Crystal & Space group & Case & Functional & Remark & Result & observed \\
\hline
Ti2FeAl3 & R-3m & - & PET-OMat-S (machine-learned potential) & - & ω$_{max}$(Γ) of the simulation cell 528.1 1/cm & - \\
tetragonal Al$_{3}$As$_{2}$Sb & I-4m2 & under biaxial strain of -4.5% in the (001) plane & r²SCAN & - & theoretical smallest direct gap 1.648 eV & - \\
cubic RuGe & Pm-3m & - & GGA-PBEsol & - & compression modulus 236 GPa & - \\
TaNbCN & P-6m2 & - & GGA-PBEsol & - & cell volume per atom 11 Å³ per atom & - \\
orthorhombic B$_{4}$PAsSb$_{2}$ & Pmm2 & - & mTASK & - & CBM effective mass 0.30 m_0 & - \\
Ti2Co3Cu & R-3m & - & r²SCAN & doubtful & degree of spin polarisation around E$_{F}$ -29.06 %; maximum site-projected spin moment 1.603 μ_B & - \\
rhombohedral PbB$_{2}$HfSe$_{6}$ & R-3 & - & HSE & - & cell volume per atom 25 Å³ per atom & - \\
monoclinic MoF$_{2}$Cl$_{2}$ & P2/c & under 4.5 GPa pressure & r2SCAN+rVV10 & without LO-TO splitting & maximum zone-center phonon frequency (no LO-TO splitting) 569 1/cm & - \\
Hf2Ru6B & Fm-3m & - & SevenNet-0 (machine-learned potential) & without LO-TO splitting & maximum zone-center phonon frequency (no LO-TO splitting) 519 1/cm & - \\
orthorhombic TaNb$_{3}$AsBi$_{3}$ & Pmm2 & uniaxial strain ε = +2.4% along [010] & optB86b-vdW & - & density of states N(E) averaged over approximately E$_{F}$ ± 0.2 eV 0.314 states/eV per atom & - \\
diamond-cubic Ge & - & under 1 GPa pressure & GGA-PBEsol & doubtful: the gap is so narrow that the bands may be crossed or inverted & theoretical smallest direct gap 0.028 eV & - \\
cubic TaZr$_{3}$N & Pm-3m & fixed Ti$_{3}$TaN cell & HISS+SOC & - & density of states N(E) averaged over approximately E$_{F}$ ± 0.2 eV 0.389 states/eV per atom & - \\
CdTl4P4S & R3m & at 1 GPa & HISS & - & theoretical band gap 0.3 eV & - \\
CaCu2 & Imma & - & GGA-PBEsol & - & compression modulus 67 GPa & - \\
AgCaSbO4 & I-4 & - & PBEsol+D3(BJ) & - & CBM effective mass 0.47 m_0 & - \\
ScZrMn4 & F-43m & - & GGA-PBEsol & - & ΔH$_{f}$ -0.2 eV atom⁻¹ & - \\
orthorhombic Pt$_{2}$Ta & Cmcm & uniaxial strain ε = -1.5% along [100] & GGA-PBEsol & without LO-TO splitting & maximum zone-center phonon frequency (no LO-TO splitting) 189 1/cm & - \\
CsKPdH2 & I4mm & - & M11-L & - & theoretical smallest direct gap 1.034 eV & - \\
trigonal B$_{3}$P$_{2}$Sb & P3m1 & under biaxial strain of +0.5% in the (0001) plane & SCAN & - & theoretical smallest direct gap 1.755 eV & - \\
quaternary Heusler SnNiCoMn & - & under biaxial strain of +0.5% in the (001) plane & HSE & - & lowest Γ-point phonon frequency excluding acoustic modes (imaginary reported as negative) 185.5 1/cm & - \\
cubic NbCuF$_{6}$ & Fm-3m & - & GGA-PBEsol & doubtful & orientationally averaged electronic relative permittivity ε$_{r}$,∞ 4.566; mean long-wavelength refractive index 2.137 & - \\
Na2BaPtO4 & I-4m2 & - & AM05 & - & cell volume per atom 15 Å³ per atom & - \\
hexagonal SiGe & P-6m2 & - & PET-OMAD-S (machine-learned potential) & - & cell volume per atom 21 Å³ per atom & - \\
cubic RhZrLiSi & F-43m & - & LDA & - & polycrystalline Poisson's ratio ν (Hill average) 0.294; longitudinal wave speed c$_{L}$ in a polycrystal 6.326 km/s; isotropic aggregate V$_{S}$ 3.419 km/s; elastic Debye temperature θ$_{D}$ 470.5 K & - \\
Cu3PS4 & Pmn21 & -0.5% biaxial strain in the (010) plane & B3PW91 & - & theoretical band gap 2.6 eV & - \\
KTlH2F4 & I422 & - & GGA-PBEsol & - & lowest Γ-point phonon frequency excluding acoustic modes (imaginary reported as negative) 65.38 1/cm; orientationally averaged electronic relative permittivity ε$_{r}$,∞ 2.499; mean long-wavelength refractive index 1.581; optical birefringence (extraordinary minus ordinary) 0.003 & - \\
trigonal Al$_{3}$GaIn$_{2}$Sb$_{6}$ & P3m1 & - & GGA-PBEsol & - & C$_{44}$ 20.45 GPa; polycrystalline Poisson's ratio ν (Hill average) 0.281; estimated Vickers hardness (empirical correlation) 3.763 GPa; longitudinal wave speed c$_{L}$ in a polycrystal 4.051 km/s; isotropic aggregate V$_{S}$ 2.235 km/s; elastic Debye temperature θ$_{D}$ 236.5 K & - \\
monoclinic Au$_{2}$RbCsCl$_{2}$F$_{4}$ & Cm & - & PBEsol+D3(BJ) & - & CBM effective mass 3.89 m_0 & - \\
cubic V$_{2}$RbCsN$_{4}$ & F-43m & uniaxial strain ε = +1% along [110] & LDA & - & cell volume per atom 17 Å³ per atom & - \\
orthorhombic In$_{2}$Co$_{3}$Ge & Cmmm & - & r²SCAN & - & calculated density 9.555 g cm⁻³; ⟨d$_{NN}$⟩ 2.479 Å; a-axis length 4.295 Å; cell length b 13.38 Å; c-axis lattice parameter 2.898 Å; In-site bond length averaged over the 14 nearest neighbours 2.850 Å & - \\
wurtzite CdTe & - & under 4 GPa pressure & GGA-PBEsol & without LO-TO splitting & maximum zone-center phonon frequency (no LO-TO splitting) 167 1/cm & CdTe (F-43m) at ambient pressure: highest zone-centre phonon = 141 cm⁻¹ (Raman scattering) \\
MoAl & P63/mmc & - & r²SCAN & - & calculated density 6.625 g cm⁻³; ⟨d$_{NN}$⟩ 2.756 Å; a-axis length 2.832 Å; c-axis lattice parameter 8.875 Å; Mo-site bond length averaged over the 12 nearest neighbours 2.794 Å & - \\